r2SCAN run on MnPS3 [C2/m] finished: calculated Eg = 1.7 eV; vs measured: optical gap = 3.0 eV (monoclinic)
PBEsol run on CoAl [R-3m, #166], spins alternating (0001) planes finished: cell volume per atom = 12 Å³/atom
PBEsol run on In2Ga3AlAs6 [Cm, #8], +2% uniaxial strain along [100] finished: elastic strain energy = 3.162 meV per atom, uniaxial stress (+ tensile, − compressive) = 2.113 GPa
LDA run on alpha-GeTe [R3m, #160] (remark: without LO-TO splitting) finished: highest Γ-point phonon frequency = 119 cm⁻¹; vs measured: highest zone-centre phonon = 123 cm⁻¹ (Raman)